Simulation summary

DFT-r2SCAN gives BNaRh6Si3 (P-6m2) a magnetization M of 0.00 μB per atom.
DFT-r2SCAN predicts that F3PtRb (Pm-3m) has an enthalpy of formation of -1.82 eV/atom.
DFT-r2SCAN gives B2CNi2Ti (I4/mmm) a magnetization M of 0.09 μB per atom.
DFT-r2SCAN predicts that F6InNaTl2 (Fm-3m) has a crystal density of 6.78 g/cc, a signed distance to the hull of all other phases (positive above) of -35 meV/atom and a cohesive energy of 3.84 eV/atom.
r²SCAN+U predicts that CoO6Pb2W (C2/m) has a crystal density of 9.78 g/cc and a signed distance to the hull of all other phases (positive above) of 18 meV/atom.
DFT-r2SCAN gives Ba2Cu2O5 (Pmmm) (remark: the magnetic order is undecided) a magnetization M of 0.07 μB per atom.
r²SCAN+rVV10 gives GeNBr (P21) a crystal density of 4.08 g/cc.
r²SCAN+rVV10 predicts that BiCa2 (P-62m) has an enthalpy of formation of -0.85 eV/atom.
DFT-r2SCAN predicts that topaz (Al2F2O4Si) has a calculated Eg of 6.93 eV.
DFT-r2SCAN gives LiScF4 (I41/a) a B0 of 101 GPa.
DFT-HSE06 predicts that Be4S5Zn (P3m1) has an enthalpy of formation of -1.11 eV/atom.
r²SCAN+U predicts that FeNbO4 (C2/m) has a maximum local moment m_max of 3.93 μB, a spontaneous magnetization of 0.00 T and a min(E_non-FM) − EFM of -85 meV per magnetic atom.
DFT-r2SCAN predicts that BrMoS (F-43m) has a crystal density of 5.48 g/cc, a signed distance to the hull of all other phases (positive above) of -24 meV/atom and a cohesive energy of 4.23 eV/atom.
DFT-r2SCAN predicts that Cu7Ir3Sr2 (P6/mmm) (remark: the magnetic order is undecided) has a maximum local moment m_max of 0.47 μB, a spontaneous magnetization of 0.00 T, an abs(P(EF)) of 0.0 % and a min(E_non-FM) − EFM of -0.9 meV per magnetic atom.
DFT-HSE06 gives Bi2CeO4Se (P4/mmm) a calculated minimum direct band gap of 1.50 eV.
DFT-r2SCAN gives chalcopyrite MgSiP2 (I-42d) a crystal density of 2.28 g/cc, a signed distance to the hull of all other phases (positive above) of -77 meV/atom and a cohesive energy of 3.81 eV/atom. Experiment gives MgSiP2 (I-42d) a density of 2.296 g/cm³ (chalcopyrite, X-ray).
r²SCAN+rVV10 predicts that Br9Cu3K5 (Cm) has an enthalpy of formation of -1.28 eV/atom.
DFT-HSE06 predicts that AuBrI2 (P21/c) has a calculated Eg of 1.00 eV.
DD-r²SCANH with spin-orbit coupling gives O7P2Th (P21/m) a calculated Eg of 9.61 eV.
DFT-r2SCAN predicts that GaGeNa3O5 (Pna21) has an enthalpy of formation of -1.99 eV/atom.
DFT-r2SCAN predicts that BLuNi4Pb (F-43m) has a crystal density of 10.04 g/cc, a signed distance to the hull of all other phases (positive above) of 383 meV/atom, a cohesive energy of 4.60 eV/atom and an electronic DOS g(EF) of 0.56 per eV per atom.
DFT-HSE06 predicts that orthorhombic GeSe has a calculated Eg of 1.34 eV. Experiment gives it a band gap of 1.08 eV (powder, optical reflectance).
r²SCAN+rVV10 gives LiTlPo (R-3m) a volume of 32.1 Å³ per atom.
r²SCAN+rVV10 gives LaRbSe2 (R-3m) a ΔE for loss of solid elemental Se of 3.80 eV per Se atom and a first-stage gravimetric selenium release capacity of 20.7 %.